InB2N3, sheet, +0.75% uniaxial strain in its plane, at right angles to a shortest lattice vector | GGA-PBE | electron affinity χ 2.05 eV
Lu2MnS4 (space group Fd-3m), +1.5% uniaxial strain along [110], other dimensions held | GGA-PBEsol | total magnetic moment per atom 0.71 μ_B/atom
N4 Nb2 Ta1 V1 (space group R3m), at 4.5 GPa | GGA-PBEsol | electronic DOS in a window of about ±0.2 eV centered on the Fermi energy 0.589 states/eV per atom
Ba2 Ce1 O6 Sn1 (space group P4/mmm) | MACE-MPA-0 (machine-learned potential) | formation energy per atom -2.82 eV atom⁻¹
ZrS2 (space group I41/amd) | GFN1-xTB (tight binding) | average volume per atom 24.0 Å^3/atom
As3 Ga1 In2 (space group I-4m2) | LDA | lowest q = 0 optical phonon frequency ν_opt (minus sign if imaginary) 50.46 cm^-1
Ce1 Cu1 H1 Sn1 (space group P-3m1) | GGA-PBE | Voigt–Reuss–Hill shear modulus 46.40 GPa | E_VRH 115.7 GPa | single-crystal elastic constant C11 154.8 GPa | single-crystal elastic constant C12 57.82 GPa | single-crystal elastic constant C13 48.54 GPa | single-crystal elastic constant C33 92.15 GPa
mercury monoxide (space group P63mc) | PET-OMat-S+D3(BJ) (machine-learned potential) | average volume per atom 18.1 Å^3/atom [measured: HgO (Imm2): volume = 16.13 Å³/atom (diffraction)]
wurtzite gallium monoarsenide (space group P63mc) | LDA | average volume per atom 22.1 Å^3/atom [measured: GaAs (F-43m): volume = 22.59 Å³/atom (diffraction)]
8H-zinc monosulfide (space group P63mc), -4.5% biaxial strain in the (0001) plane, other dimensions held | GGA-PBEsol | strain-induced change in total energy 52.07 meV atom⁻¹ | average in-plane stress (tensile positive) -10.27 GPa
Fe1 Mn1 Pt6 (space group P4/mmm) | PET-OMat-S (machine-learned potential) | average volume per atom 15.0 Å^3/atom
N4 Nb1 Ti2 V1 (space group Pmmm) | r²SCAN | average volume per atom 9.6 Å^3/atom
Bi3 Li2 Na1 S6 (space group C2/m), -1.5% biaxial strain in the (010) plane | GGA-PBE (remark: without LO-TO splitting) | highest Γ-point phonon frequency 257 cm^-1
Cd1 Se1 Te1 Zn1 (space group R3m) | MACE-MPA-0 (machine-learned potential) (remark: without LO-TO splitting) | highest Γ-point phonon frequency 186 cm^-1
lead ferrotantalate (space group P4/mmm) | GGA-PBE | formation energy per atom -1.77 eV atom⁻¹
Hf1 Li8 O6 (space group R-3), +1.5% biaxial strain in the (0001) plane | MACE-MPA-0+D3(BJ) (machine-learned potential) | average volume per atom 8.9 Å^3/atom